Simulation summary

[PET-OMat-S (machine-learned potential)] AlCsO₂ (space group Fd3̄m, No. 227), +2% (001) biaxial strain: volume = 17.5 Å³/atom; vs observed: unstrained AlCsO2 (Fd-3m): volume = 16.60 Å³/atom (diffraction)
[RPBE] NiSi₄Ti₃ (space group Pmm2, No. 25), at a pressure of 16 GPa: density of states within about 0.2 eV of the Fermi level = 0.629 states/eV per atom
[PET-OMAD-S (machine-learned potential)] W3Mo5 (space group C2/m): energy of formation = 0.00 eV/atom
[r2SCAN] C₆Hf₂Si₃Ta (space group P3m1, No. 156), with the lattice vectors of TaTi₂Si₃C₆ (remark: doubtful: the average over energy may be far from the value at the Fermi level itself, and can even change the other way): density of states within about 0.4 eV of the Fermi level = 0.164 states/eV per atom
[PET-OMAD-S+D3(BJ) (machine-learned potential)] Al₃GaN₆Sc₂ (space group Amm2, No. 38): bulk modulus = 235 GPa
[PET-OMat-S (machine-learned potential)] BiCa₃P (space group Pm3̄m, No. 221): volume = 31.9 Å³/atom
[PBEsol] Ge₃HfSi₃W₂ (space group I4mm, No. 107): calculated band gap = 0.00 eV
[PBE] H₂KLiTe₂ (space group Pm, No. 6), uniaxially strained by -0.8% along [001]: hole mass (harmonic mean over directions) = 0.803 m_e, energy relative to the unstrained cell = 0.117 meV/atom, uniaxial stress, positive in tension = -0.115 GPa
[r2SCAN] NbTe₄W, nanosheet, strained +2% along both in-plane axes (remark: without LO-TO splitting): top optical phonon = 250 cm-1
[PET-MAD-S 1.6 (machine-learned potential)] CaY (space group Pm-3m), -2% uniaxial strain along [110]: volume = 36.3 Å³/atom
[PBE] Sc2BiFeO6 (space group Cm), -1% biaxial strain in the (001) plane: largest spin moment on one atom = 4.306 μB
[r2SCAN] MoTaW₂ (space group Pmmm, No. 47), with the lattice vectors of TaNbW₂: density of states within about 0.2 eV of the Fermi level = 0.381 states/eV per atom, mean Fermi velocity = 7.474 10⁵ m/s
[PBEsol] GeMgN₄Pb₂ (space group Ama2, No. 40): calculated band gap = 0.00 eV
[r2SCAN] Ba3SnHf2O9 (space group P4/mmm): lowest optical phonon at the zone centre (negative if imaginary) = 73.87 cm⁻¹
[PBE] PdSi₃Ti₂ (space group C222, No. 21), with the lattice vectors of Ti₂GeSi₃: calculated band gap = 0.00 eV
[PBE] MoO₁₂W₃ (space group P4mm, No. 99), -1.6% (001) biaxial strain: calculated smallest direct gap = 0.180 eV